Calculated properties

WC run on Al4 Cd1 Ni1 in C2/m, no. 12 finished: volume = 17.8 Å³/atom
PBE+D4 run on Ga1 In1 O3 in R32, no. 155, N_O center (next to 2 Ga), 1 of 24 replaced finished: net spin moment of the cell = 1 μB, largest spin moment on one atom = 0.506 μB
PET-OMat-S (machine-learned potential) run on Al4 Co1 Rh1 Ru2 in Cmmm, no. 65 finished: volume = 13.1 Å³/atom
MACE-MPA-0 (machine-learned potential) run on Ga3 N2 P1 in P3m1, no. 156, Si_Ga center (site 3 of 6), 1 of 18 replaced finished: substitution energy = -0.24 eV
PBE run on fcc cobalt, (1 1 0) facet, thickness t = 3.7 Å (remark: doubtful: it includes the strain energy of another functional's geometry) finished: surface energy = 3.42 J/m2 [experimental value: Co (Fm-3m): mean surface energy 1.95 J/m² (solid at melting point)]
PBE run on ordered Mg0.5Zn0.5O in P-4m2, no. 115, In_Zn center, 1 of 8 replaced finished: lattice constant a = 3.306 Å, lattice constant c = 4.608 Å, mean distance from the doped site to its 4 nearest neighbours = 2.125 Å, change in volume per atom = 2.811 %
r2SCAN run on L10 AuCu, (1 1 0) facet, thickness t = 10.3 Å (remark: doubtful: it includes the strain energy of another functional's geometry) finished: surface energy = 1.34 J/m2
PBE run on Al9 Ir2 in P21/c, no. 14, (0 0 1) facet, thickness t = 13.1 Å finished: work function = 4.36 eV
SevenNet-l3i5+D3(BJ) (machine-learned potential) run on zinc telluride in P63mc, no. 186 finished: volume = 28.3 Å³/atom [experimental value: ZnTe (F-43m): volume 28.08 Å³/atom (diffraction)]
PBEsol run on Hf1 N3 Nb1 Zr1 in C2, no. 5 finished: volume = 11.2 Å³/atom
HSE06 run on Bi1 In2 Sb1 in R3m, no. 160, (11-20) facet, thickness t = 9.5 Å finished: ionization potential = 4.63 eV
PBEsol run on ordered Si0.5Ge0.5 in Ama2, no. 40, (0 1 0) facet, hydrogen-terminated film, 5.5 Å thick finished: distance between the film's outermost nuclei other than H = 4.140 Å, shortest distance between two atoms other than H = 2.338 Å
r2SCAN run on Ca1 Ga2 in P63/mmc, no. 194, (11-20) facet, thickness t = 9.0 Å finished: work function = 3.87 eV
PW91 run on B2 LaZn, (1 1 0) facet, thickness t = 13.3 Å (remark: doubtful: it includes the strain energy of another functional's geometry) finished: surface energy = 0.77 J/m2
PBE run on reidite (zirconium silicate), (0 0 1) facet, thickness t = 10.6 Å finished: mean distance to the nearest neighbour = 1.745 Å, distance between the film's outermost nuclei = 9.683 Å, shortest distance between two atoms = 1.668 Å
rSCAN run on BaBi2O4, sheet finished: electron affinity = 1.83 eV
PBEsol run on Cr2CGe MAX phase, neutral H_i center, supercell size: 32 atoms finished: density of states within about 0.4 eV of the Fermi level = 0.944 states/eV per atom
HSE06@PBE run on Ge1 Si5 in I-4m2, no. 119, neutral Si_Ge center, supercell size: 30 atoms finished: theoretical widest gap near the Fermi level = 1.131 eV, theoretical gap between filled and empty levels = 1.131 eV
PBEsol run on α-cristobalite SiO2 in P41212, (001) surface, 7.0 Å film finished: surface energy = 2.07 J/m2 [experimental value: SiO2 (phase not stated): mean surface energy 0.287 J/m² (surface free energy in vacuo)]
PBE run on Al4 Ba1 Ge2 Si2 Zr1 in P2/m, no. 10 finished: density = 4.147 g/cm³, mean distance to the nearest neighbour = 2.601 Å, lattice constant a = 6.974 Å, lattice constant b = 4.211 Å, lattice constant c = 7.334 Å, β of the conventional cell = 90.37 °
PBEsol run on ordered MgS0.5Se0.5 in P4/mmm, no. 123, (1 1 0) facet, thickness t = 13.3 Å finished: ionization potential = 5.42 eV
PBEsol run on CdBrI, Se substituting for Br in a sheet, under -0.8% of biaxial strain in its plane, 1 in 12 finished: lattice constant a = 4.073 Å, height between the outermost atoms = 3.375 Å, mean distance from the doped site to its 3 nearest neighbours = 2.611 Å, change in area per atom = 0.000 %
WC run on scandium aluminate perovskite finished: theoretical widest gap near the Fermi level = 4.660 eV, theoretical gap between filled and empty levels = 4.660 eV
PBEsol run on BeGeAsP in I212121 finished: bulk modulus = 83 GPa